Task: estimate the DFT (r2SCAN) result for CoMn2NbO6 (space group P1).
Answer: calculated band gap 0.2 eV

Q: What does MGGAC give for AgGaO2 (space group P3m1)?
A: The CBM effective mass is 0.27 mₑ.

Task: estimate the TASK result for CaF2 (space group Fm-3m) (+1% uniaxial strain along [111]).
Answer: orientationally averaged effective hole mass (harmonic average) 2.143 mₑ

Task: estimate the PET-OMAD-S (machine-learned potential) result for Bi2WO6 (space group C2/m) (-3% biaxial strain in the (100) plane).
Answer: volume per atom 13 Å3/atom
As measured, unstrained Bi2WO6 (C2/m) has a volume of 14.40 Å³/atom (diffraction).

Task: estimate the HSEsol result for RuCo2IrRh2Al6 (space group Fmm2).
Answer: calculated band gap 0.0 eV

Q: What does SevenNet-l3i5 (machine-learned potential) give for Na2Hg2GeSn (space group P-6m2) (remark: doubtful: it relaxed to a cell whose proportions differ from the given one's by over 8%)?
A: The arithmetic mean of the Voigt and Reuss shear moduli is 8.75 GPa, the E_VRH is 24.16 GPa, the c11 is 50.94 GPa, the c12 is 35.97 GPa, the c13 is 23.74 GPa and the c33 is 41.98 GPa.

Task: estimate the DFT (PBEsol) result for B2 strontium selenide.
Answer: orientationally averaged effective hole mass (harmonic average) 0.324 mₑ

Task: estimate the DFT (PBEsol) result for KRb5Ag2Br4 (space group C2/m).
Answer: calculated minimum direct band gap 1.971 eV

Task: estimate the DFT (LDA) result for Ga3B3N4P2 (space group P3m1) (remark: doubtful: it includes the strain energy of another functional's geometry).
Answer: ΔEf -0.6 eV per atom

Q: What does hybrid DFT (HSE06) give for KHgF3 (space group Pm-3m)?
A: The volume per atom is 19 Å3/atom.
Measurements on KHgF3 (Cmmm) find a volume of 17.15 Å³/atom (diffraction).

Task: estimate the GAM result for SrNiMnGe2 (space group I-4m2) ((110) plane strained biaxially by -1.5%).
Answer: total magnetic moment per atom 0.7 Bohr magnetons per atom

Task: estimate the DFT (PBEsol) result for Pd2CoNi4 (space group Imm2).
Answer: density of states N(E) averaged over approximately EF ± 0.2 eV 1.347 states/eV per atom, DOS spin polarization near EF -77.15 % and highest spin magnetic moment among all atomic sites 1.892 μ_B

Task: estimate the DFT (PBEsol) result for Hf8Si (space group I4/mmm).
Answer: c33 157.9 GPa, c44 74.59 GPa, VRH Poisson's ratio 0.313, polycrystalline longitudinal sound velocity 3.735 km/s, transverse wave speed cT in a polycrystalline solid 1.950 km/s and Debye temperature (elastic) 238.2 K

Task: estimate the DFT (PBEsol) result for PtPd2Cu9 (space group P4/mmm).
Answer: volume per atom 12 Å3/atom

Task: estimate the DFT (PBEsol) result for BaAgBi (space group P63/mmc) ((11-20) plane strained biaxially by -1.5%).
Answer: perpendicular strain ε⊥ along the (11-20) normal 0.965 %

Task: estimate the hybrid DFT (HSE06) result for Cs2MoI3Br3 (space group P-3m1) ((0001) plane strained biaxially by -2%).
Answer: highest spin magnetic moment among all atomic sites 1.829 μ_B